With r2SCAN, we obtain for tetragonal Ca2La2O3Te2 (I4/mmm) a net magnetic moment of 0.0 μB/atom.
Calculations on hexagonal BiTeI (P6_3mc) with r2SCAN+D3 yield a formation energy of -0.4 eV/atom. As measured, BiTeI (P3m1) has a formation enthalpy of -82.58 kJ/mol (298 K, EMF data of Aliev and Babanly 2008).
Calculations on tau-MnAl with PBE yield a volume of 13 Å³/atom.
Calculations on tetragonal Zr2Mn4BeN2 (I4mm) with r2SCAN+rVV10 yield a net magnetic moment of 0.0 μB/atom.